Computed values

* orthorhombic In3Ga3PSb5 (Pmm2), -3.6% biaxial strain parallel to (001): r²SCAN lattice constant a 5.354 Å, lattice constant b 5.403 Å, lattice constant c 10.11 Å, density 6.778 g/cm³, mean distance to the nearest neighbour 2.756 Å, shortest distance from Sb to its first shell of neighbours 2.615 Å
* rhombohedral ordered Hf0.75Ti0.25O2 (R-3m): HSE06 calculated band gap 3.48 eV
* cubic ordered HgS0.25Te0.75 (P-43m): PBEsol calculated band gap 0.00 eV
* trigonal YLuN2 (P-3m1), P = 8 GPa: PBEsol reflectance at 589 nm 29.12 %, refractive index at 589 nm 2.841, refractive index at 193 nm 2.423, extinction coefficient at 193 nm 1.119
* orthorhombic TaW3Cu2 (Cmmm), uniaxial strain ∥ [010]: +3%: r²SCAN calculated band gap 0.00 eV
* antipolar orthorhombic zirconium(IV) oxide, -1.6% biaxial strain parallel to (001): PET-OMAD-S (machine-learned potential) volume 10.9 Å³/atom [experiment: unstrained ZrO2 (P21/c): volume 11.70 Å³/atom (diffraction)]
* orthorhombic Zr2TaMoGe2 (Pmc2_1): PET-OMat-S (machine-learned potential) lowest optical phonon at the zone centre (negative if imaginary) 100.3 cm⁻¹
* orthorhombic Zr3Ni4Ge2Si2 (Immm), +2% biaxial strain parallel to (010): r²SCAN longest distance from Si to its first shell of neighbours 2.381 Å, strain normal to the (010) plane -1.381 %
* Au3Mg (I4/mmm), +2% uniaxial strain along [001], other dimensions held: r²SCAN mean distance to the nearest neighbour 2.896 Å, shortest distance from Mg to its first shell of neighbours 2.896 Å, longest distance from Mg to its first shell of neighbours 2.937 Å
* monoclinic LaMoN3 (P2_1/m), +2% equibiaxial strain in (001), other strain components zero: HSE06 calculated band gap 2.33 eV
* hexagonal ordered W0.25Mo0.75Se2 (P-6m2): r²SCAN hole mass (harmonic mean over directions) 1.006 m_e
* orthorhombic Hf3NbO8 (Cmmm), uniaxial strain ∥ [010]: +3%: r²SCAN lattice constant a 7.124 Å, lattice constant b 10.37 Å, lattice constant c 3.530 Å, density 9.637 g/cm³, mean distance to the nearest neighbour 2.190 Å, shortest distance from Nb to its first shell of neighbours 2.185 Å
* rhombohedral Mg2Y2Pt3 (R-3m): PBEsol volume 20.3 Å³/atom
* beta-TaNO (P2_1/c): r²SCAN0 calculated smallest direct gap 4.408 eV [experiment: smallest direct gap 2.67 eV (powder, optical)]
* tetragonal Mn3Fe3PtCo (P4mm), -0.75% biaxial strain parallel to (001): SevenNet-l3i5 (machine-learned potential) volume 11.7 Å³/atom
* trigonal ordered W0.25Mo0.75SSe0.5Te0.5 (P3m1), P3m1 ordered phase, 4% dissimilar pairs: PET-OMat-S+D3(BJ) (machine-learned potential) formation energy -0.69 eV/atom